First-principles data

Compound, Space group, Case, Method, Remark, Result, experiment
orthorhombic Zn5SSe2Te2, Imm2, -, r2SCAN, -, effective mass of electrons 0.13 m₀, -
orthorhombic In3P2As, C222, +1.5% uniaxial strain parallel to [010], PBE, -, mean atomic volume 27.6 Å3/atom, -
Mg3P2, P-3m1, -1% biaxial strain in the (0001) plane, PBE0@PBE, -, calculated energy gap 2.51 eV, unstrained Mg3P2 (Ia-3): band gap = 1.6 eV (approximate value)
trigonal Ga5AlAs6, P3m1, +1.6% uniaxial strain parallel to [1-100], GFN1-xTB (tight binding), -, mean atomic volume 23.9 Å3/atom, -
monoclinic BiSe (bismuth monoselenide), P2_1/c, -, PBE+D3(BJ), -, crystallographic density Dx 8.077 g/cm³; mean nearest-neighbour distance 2.762 Å; lattice parameter along the a axis 5.856 Å; unit cell dimension b 6.866 Å; c 8.296 Å; β (conventional cell) 134.8 degrees, BiSe (P-3m1): density = 7.98 g/cm³
orthorhombic VWSi4, Cmmm, +1% uniaxial strain parallel to [100], r2SCAN, -, lattice parameter along the a axis 4.534 Å; unit cell dimension b 7.766 Å; c 4.481 Å; crystallographic density Dx 7.307 g/cm³; mean nearest-neighbour distance 2.565 Å; min. V–1NN distance 2.573 Å, -
trigonal HfTiMoN3, P3m1, -, PET-OMAD-S (machine-learned potential), without LO-TO splitting, top zone-centre optical mode 586 1/cm, -
TiSn2S4Se2, P3m1, +4.5% shear strain between [1-100] and [0001], rev-vdW-DF2, -, E_strain 1.528 meV atom⁻¹; shear stress 0.516 GPa, -
orthorhombic NbW, Cmmm, -, PBE, -, DOS within ~0.4 eV of EF 0.698 states/eV per atom, -
D0a NbNi3, -, "(001) biaxial strain, ε = -3%", PBE, -, longest Nb bond length in the first coordination shell 2.684 Å; (001) out-of-plane strain 2.958 %, -
TiAg, P4/nmm, -, LDA, -, mean atomic volume 16.0 Å3/atom, TiAg (P4/mmm): volume = 17.17 Å³/atom (diffraction)
SmPd2Al2, I4/mmm, -, SevenNet-0 (machine-learned potential), doubtful: it relaxed to a cell whose proportions differ from the given one's by over 8%, ΔHf -0.88 eV per atom, -
SnWO5, I4mm, -, PBE, -, effective mass of electrons 1.38 m₀, -
wurtzite indium monophosphide, -, "(11-20) biaxial strain, ε = -3%", PBE+rVV10L, -, orientationally averaged effective hole mass (harmonic average) 0.157 m₀; E_strain 17.16 meV atom⁻¹; average of the two in-plane principal stresses (tension taken as positive) -3.461 GPa, "InP (P63mc): hole mass = 0.81 m_e (nanostructure, along c, magneto-photoluminescence up to 29 T)"
trigonal GeSi2C2Sn, P3m1, "(0001) biaxial strain, ε = +3.6%", PBEsol, -, mean atomic volume 16.3 Å3/atom, -
HgCuAs, P4/nmm, at 1.5 GPa, PBE, -, volumetric strain -2.256 %, -
orthorhombic CdMgF4, Cmmm, -, mBJ, -, calculated energy gap 7.75 eV, -
hexagonal ScNi6AsP3, P-6m2, -2.4% uniaxial strain parallel to [0001], PBEsol, -, DOS within ~0.4 eV of EF 0.566 states/eV per atom, -
B2 NiMn, Pm-3m, -, SevenNet-0 (machine-learned potential), -, ΔHf -0.07 eV per atom, -
tetragonal AgZr2, I4/mmm, with the lattice vectors of CuZr2, PBE, doubtful, average electron speed at the Fermi level 4.356 10⁵ m/s, -
orthorhombic Ta2NbSi6, C222, "(001) biaxial strain, ε = +2%", BLYP, -, DOS within ~0.2 eV of EF 0.328 states/eV per atom, -
tetragonal FeMnCdPb, P4mm, -, SevenNet-l3i5 (machine-learned potential), -, ΔHf 0.48 eV per atom, -
Li2CoTi3O8, R-3m, -, PBE+U, -, lattice parameter along the a axis 5.973 Å; c 14.70 Å, -
MgH2, P42/mnm, at 16 GPa, PBE+D3(BJ), -, calculated energy gap 3.71 eV, -